First-principles data

formula; space group; case; theory; remark; result; observed
Cs₂MnF₅; P4/mmm; biaxial ε_∥ = +0.5%, (001) plane; DFT-LDA; not the ground state; "largest spin moment on one atom 3.545 μB; magnetocrystalline anisotropy (positive for an easy axis) 0.170 meV/atom; magnetocrystalline anisotropy per volume (positive for an easy axis) 1.383 MJ/m³; orbital moment of the most magnetic element -0.024 μB; energy relative to the unstrained cell 0.110 meV/atom; mean in-plane stress, positive in tension 0.206 GPa"; -
chalcopyrite CuGaS2; I-42d; -2.4% biaxial strain in the (110) plane; r2SCAN meta-GGA; -; theoretical smallest direct gap 1.401 eV; unstrained CuGaS2 (chalcopyrite, I-42d): band gap 2.4 eV